{"compound": "BiSbTe₃", "space_group": "Cm", "method": "SevenNet-0+D3(BJ) (machine-learned potential)", "lowest optical phonon at the zone centre (negative if imaginary) [cm⁻¹]": 27.77}
{"compound": "silica", "system": "thin (101̄0)-oriented layer, around 7 Å in thickness", "method": "HSE06@PBE", "ionization energy [eV]": 8.73}
{"compound": "zinc-blende magnesium telluride (1 1 0)", "system": "11.5 Å thick film", "method": "HSE06@PBE", "calculated smallest direct gap [eV]": 3.206, "experiment": "bulk MgTe (F-43m): band gap = 3.6 eV"}
{"compound": "BaSrTiSnO₆", "space_group": "F4̄3m", "method": "MACE-MPA-0 (machine-learned potential)", "bulk modulus [GPa]": 150}
{"compound": "VMoN₂", "space_group": "P3̄m1", "method": "PET-OMat-S (machine-learned potential)", "formation energy [eV per atom]": -0.81}
{"compound": "YAlSi (1 1 0)", "space_group": "Cmcm", "system": "14.8 Å thick film", "method": "PBE", "work function [eV]": 4.01}
{"compound": "zirconia", "space_group": "Ccce", "system": "fluorine-for-oxygen substitution (F_O), doped at 1 in 16, biaxially strained by -3.6% in the (110) plane", "method": "PBE", "remark": "doubtful: the moment doesn't fit the electron count, so bands are partly filled on this k-mesh", "net spin moment of the cell [μB]": 0.540, "largest spin moment on one atom [μB]": 0.068}
{"compound": "Ga₃PAsSb (112̄0)", "space_group": "P3m1", "system": "6.0 Å thick film", "method": "LDA", "surface energy [J/m²]": 0.75}
{"compound": "TaNb₃S₄Se₄", "space_group": "P3m1", "system": "indium-for-niobium substitution (In_Nb) (site 2 of 3), 1/9 substitution", "method": "PBE+D3(BJ)", "lattice constant a [Å]": 3.384, "lattice constant c [Å]": 24.08, "mean distance from the doped site to its 6 nearest neighbours [Å]": 2.750, "change in volume per atom [%]": 1.729}
{"compound": "ZrSnHf₂Si₂O₁₂", "space_group": "C2", "method": "LDA", "remark": "doubtful", "hole mass (harmonic mean over directions) [m_e]": 3.362}
{"compound": "cerussite (PbCO3)", "space_group": "Pnma", "system": "(010) surface, 7.7 Å film", "method": "HSE06@PBE", "ionization energy [eV]": 7.94}
{"compound": "HfTiSi₂ (0 1 0)", "space_group": "Pmc2₁", "system": "15.4 Å thick film", "method": "LDA", "work function [eV]": 4.16}
{"compound": "PtSSe", "space_group": "P3m1", "system": "two-dimensional (2D) nanosheet, 1L", "method": "rev-vdW-DF2", "mean distance to the nearest neighbour [Å]": 2.449, "height between the outermost atoms [Å]": 2.583, "lattice constant a [Å]": 3.627}
{"compound": "NaLaZr₂O₆", "space_group": "I4̄2m", "method": "PBE", "volume [Å³ per atom]": 13.8}
{"compound": "2H β-gallium selenide", "system": "two-dimensional (2D) nanosheet, 2L", "method": "HSE06@PBE", "calculated band gap [eV]": 2.25, "experiment": "GaSe (P63/mmc): optical gap = 3.3 eV (nanostructure, 1 layer, cathodoluminescence)"}
{"compound": "HfTi₂N₃", "space_group": "P3̄m1", "system": "neutral vacancy on the hafnium sublattice (V_Hf), 24-atom simulation cell", "method": "r2SCAN", "mean outward shift of the defect site's first shell of neighbours [Å]": 0.081, "largest shift of a host atom [Å]": 0.107}
{"compound": "Ti₂NbCo₄Al₅", "space_group": "Pm", "method": "r2SCAN", "density of states within about 0.4 eV of the Fermi level [states/eV per atom]": 0.730, "energy of mixing from Ti3Co4Al5 and Nb3Co4Al5 in the Pm structure [meV/atom]": 5.780}
{"compound": "hexagonal Pd₂Ge", "method": "PBEsol", "volume [Å³ per atom]": 14.7}
{"compound": "tungsten digermanide (0 0 1)", "space_group": "I4/mmm", "system": "8.3 Å thick film", "method": "PET-OMat-S (machine-learned potential)", "surface energy [J/m²]": 1.32}
{"compound": "Hg₂TeSe", "space_group": "P4̄m2", "method": "rSCAN", "remark": "doubtful: it includes the strain energy of another functional's geometry", "energy of mixing from HgTe and HgSe in the F-43m structure [meV/atom]": 11.07}
{"compound": "Mo₂Se₃Te", "space_group": "Pmn2₁", "method": "HSE06", "calculated widest gap near the Fermi level [eV]": 1.172, "calculated gap between filled and empty levels [eV]": 1.172, "experiment": "Mo2Se3Te (alloy, P63/mmc): optical gap = 1.42 eV (1 layer, photoluminescence peak)"}
{"compound": "C15 TaCo₂", "method": "PBE", "density of states within about 0.4 eV of the Fermi level [states/eV per atom]": 1.452, "spin polarisation near the Fermi level [%]": -12.57, "largest spin moment on one atom [μB]": 0.343}
{"compound": "tantalum pentoxide", "system": "thin (010)-oriented layer, ~13 Å thick, outermost O replaced by Se", "method": "HSE03", "calculated band gap [eV]": 0.00}
{"compound": "iron monoboride (0 0 1)", "space_group": "Pnma", "system": "7.9 Å thick film", "method": "PBE", "magnetic moment [μB per atom]": 0.81}